DFT results

Task: estimate the PBE result for kesterite CZTSe [I4̄] ((001) in-plane biaxial strain of +1.5%).
Answer: calculated band gap 0.0 eV
Experimentally, unstrained Cu2ZnSnSe4 (I-4) has a band gap of 1.0 eV.

Task: estimate the HSE06@PBE result for NaAlTe₂ [I4/mcm].
Answer: calculated smallest direct gap 1.938 eV

Task: estimate the PBEsol result for Ga8P7As [R3] (+1% biaxial strain in the (0001) plane).
Answer: energy relative to the unstrained cell 1.780 meV/atom and mean in-plane stress, positive in tension 1.663 GPa

Task: estimate the PBE result for platinum (remark: doubtful).
Answer: bulk modulus 246 GPa
In the lab, it shows a bulk modulus of 282.7 GPa (298 K).

Task: estimate the GW (G0W0 from PBE) result for alpha-lithium antimonide (under an applied pressure of 3 GPa).
Answer: calculated smallest direct gap 2.603 eV
When Li3Sb (Fm-3m) is measured, the smallest direct gap is 3.1 eV (film, optical).

Task: estimate the PBE+D3(BJ) result for Pb₂Zn₃P₂O₂ [I4/mmm] (uniaxially strained by -2.4% along [100]).
Answer: energy relative to the unstrained cell 3.693 meV/atom and uniaxial stress, positive in tension -3.025 GPa

Q: What does GFN1-xTB (tight binding) give for Si4Ge3Sn [Pm] (+2% biaxial strain in the (001) plane)?
A: The volume is 24 Å³/atom.

Task: estimate the GFN1-xTB (tight binding) result for NbW₃S₄Se₄ [P3m1].
Answer: bulk modulus 57 GPa

Task: estimate the HSE06@PBE result for MgZnSe₂ [R3m].
Answer: calculated band gap 2.6 eV

Q: What does PBE give for hcp Y [P63/mmc] (at 4.5 GPa)?
A: The volume is 30 Å³/atom.
Experiment gives Y (P63/mmc) at ambient pressure a volume of 33.79 Å³/atom (diffraction).

Q: What does PBE give for ScIn₂GaO₆ [R3] (uniaxially strained by +2% along [11̄00]) (remark: doubtful)?
A: The hole mass (harmonic mean over directions) is 1.978 m_e.

Task: estimate the PBEsol result for AuAgSn3 [C2] (+3.6% shear strain between [001] and [010]).
Answer: calculated band gap 0.0 eV

Task: estimate the PBEsol result for cubic perovskite lead titanate (optimization started from an orthorhombic Pmmm cell).
Answer: formation energy -2.4 eV/atom
Experimentally, PbTiO3 (distorted CaTiO3 type, P4mm) has a formation enthalpy of -286.5 kcal/mol (298 K).

Q: What does PBEsol give for beta-cobalt aluminide (under an applied pressure of 6 GPa)?
A: The lattice constant a is 2.794 Å, the density is 6.543 g/cm³, the mean distance to the nearest neighbour is 2.419 Å and the mean distance from the Al site to its 8 nearest neighbours is 2.419 Å.
As measured, CoAl (β, Pm-3m) at ambient pressure has a = 2.854 Å. As measured, CoAl (B2, Pm-3m) at ambient pressure has a density of 6.14 g/cm³ (from lattice parameters).

Q: What does LDA give for hcp silver?
A: The calculated band gap is 0.0 eV.
Measurements on Ag (Fm-3m) find a band gap of 0 eV (a metal, no gap).

Task: estimate the PBE result for FeCoPt₂ [I4̄m2] (using the FeCoNi₂ cell parameters).
Answer: mean distance to the nearest neighbour 2.491 Å and mean distance from the Pt site to its 12 nearest neighbours 2.503 Å

Task: estimate the PBE result for Ta₃SbO₁₀ [Pm] (uniaxially strained by +1.5% along [010]).
Answer: volume 14 Å³/atom

Q: What does MACE-MPA-0 (machine-learned potential) give for BiAlPAs [P3m1] (remark: without LO-TO splitting)?
A: The highest zone-center phonon is 389 cm-1.

Task: estimate the r²SCAN result for CsRbZrF₆ [P3̄m1] (uniaxially strained by +1.5% along [11̄00]).
Answer: lattice constant a 6.339 Å, lattice constant c 9.676 Å, density 4.220 g/cm³, mean distance to the nearest neighbour 2.236 Å, shortest distance from Cs to its first shell of neighbours 3.002 Å and longest distance from Cs to its first shell of neighbours 3.232 Å

Q: What does rev-vdW-DF2 give for AgCuSn₂ [P4mm]?
A: The mean distance to the nearest neighbour is 2.818 Å, the lattice constant a is 3.208 Å, the lattice constant c is 7.978 Å and the mean distance from the Sn site to its first shell of neighbours is 3.189 Å.

Task: estimate the PBE0@PBE result for W₂S₃Se [P3̄m1].
Answer: calculated band gap 1.7 eV

Q: What does PBEsol give for nickel?
A: The density of states within about 0.2 eV of the Fermi level is 1.627 states/eV per atom, the mean Fermi velocity is 2.924 10⁵ m/s, the spin polarisation near the Fermi level is -79.27 %, the shear modulus (Hill average) is 111.4 GPa, the Young's modulus (Hill average) is 288.4 GPa and the elastic constant C11 is 324.8 GPa.
Experiment gives it a shear modulus of 76 GPa (electroformed), a Young's modulus of 200 GPa (annealed) and a C11 of 245 GPa (single crystal, 300 K).

Task: estimate the PBEsol result for K3B2Nb3O12 [P31m] (+2.4% biaxial strain in the (0001) plane).
Answer: mean in-plane stress, positive in tension 8.127 GPa

Q: What does LDA give for SiGe₇ [Pmm2] (+1% (001) biaxial strain, out-of-plane dimension fixed) (remark: doubtful: the gap is so narrow that the bands may be crossed or inverted)?
A: The calculated smallest direct gap is 0.017 eV.

Q: What does rSCAN give for TaGe [F4̄3m]?
A: The density of states within about 0.2 eV of the Fermi level is 0.709 states/eV per atom and the mean Fermi velocity is 4.202 10⁵ m/s.

Q: What does PBE give for TiGeSi [Fdd2] (under an applied pressure of 4.5 GPa)?
A: The volume is 15 Å³/atom.

Q: What does HSE06@PBE give for WMoO₆ [Pc] (shear strain of +1.2% between the [001] and [010] directions)?
A: The calculated band gap is 3.4 eV.

Task: estimate the revPBE result for Tl₂Ga₂SeTe₃ [Cmcm] (remark: doubtful: it includes the strain energy of another functional's geometry).
Answer: formation energy -0.4 eV/atom

Q: What does WC give for RuFe2Pt [P4/mmm] (+1.6% uniaxial strain along [110])?
A: The magnetic moment is 0.0 μB/atom.

Task: estimate the HSE06@PBE result for sodium bifluoride [R3̄m].
Answer: calculated smallest direct gap 9.091 eV

Q: What does LDA give for C54-titanium disilicide ((001) in-plane biaxial strain of -2%)?
A: The density of states within about 0.2 eV of the Fermi level is 0.360 states/eV per atom and the mean in-plane stress, positive in tension is -8.113 GPa.

Q: What does LAK give for HfZrN2 [P-6m2] (+1% uniaxial strain along [1-100], other dimensions held)?
A: The density of states within about 0.2 eV of the Fermi level is 0.255 states/eV per atom, the energy relative to the unstrained cell is 1.765 meV/atom and the uniaxial stress, positive in tension is 4.932 GPa.